Computed values

B2 cobalt aluminide, under 20 GPa
functional: GGA-PBE
remark: without LO-TO splitting
top optical phonon: 384 cm⁻¹

trigonal indium gallium aluminum phosphide In3Ga2AlP6 (P3m1), ε_biax = +2.4% in the (0001) plane, all other strains zero
functional: rev-vdW-DF2
computed band gap: 0.5 eV

hexagonal hafnium monosilicide (P63/mmc)
functional: DFT-LDA
remark: doubtful
density of states within about 0.2 eV of the Fermi level: 0.274 states/eV per atom
mean Fermi velocity: 5.048 10⁵ m/s

tetragonal ordered NaCaAs0.5Sb0.5 (P4mm)
functional: GGA-PBEsol
computed smallest direct gap: 1.062 eV

TaNbN2 (P-6m2)
functional: PET-MAD-S 1.6 (machine-learned potential)
energy of formation: -1.3 eV per atom

ilmenite-type manganese metastannate (R-3), under 6 GPa
functional: GGA-PBEsol
volume: 12 Å³ per atom
lab value: MnSnO3 (R-3) at ambient pressure: volume = 12.02 Å³/atom (diffraction)

tetragonal KO4Br (I41/a)
functional: PW91
volume: 17 Å³ per atom
lab value: KO4Br (Pnma): volume = 16.50 Å³/atom (diffraction)

WC-type chromium monocarbide
functional: GGA-PBEsol
energy of formation: -0.1 eV per atom

trigonal ordered Ga0.375Al0.625As (P3m1), (11-20)-plane biaxial strain: +1.2%
functional: r²SCAN
strain normal to the (11-20) plane: -0.649 %

fcc nickel
functional: AM05
volume: 10 Å³ per atom
lab value: volume = 10.94 Å³/atom (diffraction)

rhombohedral cobalt nickel silicide CoNiSi4 (R-3m), uniaxially strained by +1% along [1-100], zero transverse strain
functional: GGA-PBEsol
density of states within about 0.4 eV of the Fermi level: 0.209 states/eV per atom
energy relative to the unstrained cell: 1.139 meV/atom
uniaxial stress, positive in tension: 2.977 GPa

orthorhombic ordered Hf0.25Zr0.5Ti0.25N (Imma), Imma chemical order, 46% hetero-pairs
functional: GGA-PBE
density of states within about 0.4 eV of the Fermi level: 0.369 states/eV per atom
energy relative to the Cmmm order: -14.13 meV/atom

rhombohedral Ti2CSi (R-3m), (10-10)-plane biaxial strain: -0.75%
functional: RPBE
density of states within about 0.2 eV of the Fermi level: 0.494 states/eV per atom
mean Fermi velocity: 3.961 10⁵ m/s
energy relative to the unstrained cell: 1.324 meV/atom
mean in-plane stress, positive in tension: -2.422 GPa

parascandolaite (potassium magnesium trifluoride)
functional: GGA-PBEsol
volume: 13 Å³ per atom
lab value: volume = 12.70 Å³/atom (diffraction)

WMoS2Se2 (P3m1)
functional: optB88-vdW
remark: doubtful: it includes the strain energy of another functional's geometry
energy of formation: -0.8 eV per atom

orthorhombic ordered Ta1.5Nb1.5Sb (Pmm2)
functional: PET-OMat-S (machine-learned potential)
shear modulus (Hill average): 70.15 GPa
Young's modulus (Hill average): 184.6 GPa

rhombohedral scandium gallium oxide ScGaO3 (R3c), (0001)-plane biaxial strain: +1%
functional: GGA-PBE
lattice constant a: 5.282 Å
lattice constant c: 13.85 Å
density: 4.843 g/cm³
mean distance to the nearest neighbour: 1.989 Å
shortest distance from Sc to its first shell of neighbours: 2.096 Å
longest distance from Sc to its first shell of neighbours: 2.189 Å

monoclinic silver plumbite (C2/c), -1% [100] uniaxial strain
functional: GGA-PBE
energy relative to the unstrained cell: 0.258 meV/atom
uniaxial stress, positive in tension: -0.374 GPa

rutile-type ruthenium(IV) oxide, (001)-plane biaxial strain: -2.4%
functional: GGA-PBEsol
strain normal to the (001) plane: 1.783 %

β-antimony(III) telluride, under 0.5 GPa
functional: PBE+D3(BJ)
lattice constant a: 15.06 Å
lattice constant b: 4.221 Å
lattice constant c: 9.521 Å
density: 6.895 g/cm³
mean distance to the nearest neighbour: 2.886 Å
shortest distance from Sb to its first shell of neighbours: 2.874 Å
lab value: Sb2Te3 (trigonal, R-3m) at ambient pressure: density = 6.505 g/cm³

HfTi3O8 (C2/m), +2% biaxial strain in the (100) plane
functional: GGA-PBEsol
remark: doubtful
energy relative to the unstrained cell: 8.626 meV/atom

MoReS2Se2 (P-6m2), +1% biaxial strain in the (0001) plane
functional: r2SCAN+D3(BJ)
volume: 19 Å³ per atom

InAlO3 (R-3c)
functional: r²SCAN
elastic Debye temperature: 549.6 K

TiPbPBr, two-dimensional structure
functional: HSE
largest spin moment on one atom: 0.963 μB

cubic lithium silver chloride LiAg3Cl4 (P-43m)
functional: r²SCAN
volume: 25 Å³ per atom

tetragonal ordered Zr0.5Ti0.5O2 (I-4m2), (001)-plane biaxial strain: +1.6%
functional: GGA-PBE
strain normal to the (001) plane: -1.993 %

tetragonal In2PN (P-4m2)
functional: r²SCAN
volume: 20 Å³ per atom

tetragonal intermetallic Li2MgSn (P4/mmm)
functional: GGA-PBE
energy of formation: -0.3 eV per atom

rhombohedral SbFeO3 (R3c), collinear AFM, moments changing sign from one (0001) plane to the next
functional: DFT-LDA
remark: doubtful
energy relative to the ferromagnetic start: -114.5 meV per Fe atom

SnGeSe2, sheet
functional: rev-vdW-DF2
energy of formation: -0.3 eV per atom

monoclinic CsCoSi3O8 (C2)
functional: PBE+U
largest spin moment on one atom: 3.080 μB

monoclinic intermetallic Ag3Cu3Sn2 (Pm)
functional: revPBE
density of states within about 0.2 eV of the Fermi level: 0.298 states/eV per atom